Computed values

## HfPb2 (P4/nmm), cell parameters taken from HfSb2
DFT-r2SCAN results
theoretical energy gap: 0.00 eV

## YNbO4 (yttrium orthoniobate) (P2/c), cell parameters taken from InNbO4
HSEsol+SOC results
theoretical energy gap: 5.06 eV
lab value: unstrained YNbO4 (C2/c): band gap = 4.1 eV (powder, absorption edge and luminescence excitation)

## alpha-zinc diphosphide, under +4.5% shear between [001] and [100]
DFT-PBEsol results
theoretical energy gap: 1.28 eV
lab value: unstrained ZnP2 (P41212): band gap = 2.18 eV (single crystal, 293 K)

## Al2Ga2SrY (Imm2)
AM05 results
theoretical energy gap: 0.00 eV

## Ge2O8TaY (I-4m2), cell parameters taken from ScGe2TaO8
DD-r²SCANH+SOC results
theoretical energy gap: 6.43 eV

## LiS2Y (I4_1/amd)
DFT-HSE06 results
theoretical energy gap: 2.96 eV

## AgLiO4S (I-4)
r²SCAN+D3(BJ) results
theoretical energy gap: 3.29 eV

## trirutile zinc tantalate, +3% [001] uniaxial strain, lateral dimensions fixed
TASK results
theoretical energy gap: 3.91 eV
lab value: unstrained ZnTa2O6 (Pbcn): band gap = 4.36 eV

## RuSeZr (F-43m), cell parameters taken from ZrRuTe
DFT-PBEsol results
theoretical energy gap: 0.00 eV

## NbO5V (P4/nmm), at 3 GPa
DFT-HSE06 results
theoretical energy gap: 3.16 eV

## CuScSe2 (R-3m)
DFT-HSE06 results
theoretical energy gap: 1.98 eV

## Se2Te (C2), -1.6% uniaxial deformation along [010]
optB86b-vdW results
remark: doubtful: it relaxed to a cell whose proportions differ from the given one's by over 8%
theoretical energy gap: 0.22 eV

## rock salt gallium monotelluride (Fm-3m), -1% uniaxial deformation along [111]
rMS-RPBEl results
theoretical energy gap: 0.00 eV
lab value: unstrained GaTe (C2/m): band gap = 1.66 eV (298 K)

## C3Ge3SiSn3 (Cm)
DFT-HSE06 results
theoretical energy gap: 0.00 eV

## ordered Mg0.5Zn0.5O (P4/mmm), -0.5% uniaxial deformation along [110]
DFT-HSE06 results
theoretical energy gap: 3.47 eV
lab value: Mg0.5Zn0.5O (alloy, P63mc): band gap = 4.5 eV (film)

## AgCdCuS3SeSn (P1), -3% equibiaxial strain in (010)
DFT-PBEsol results
remark: doubtful: the gap is so narrow that the bands may be crossed or inverted
theoretical energy gap: 0.04 eV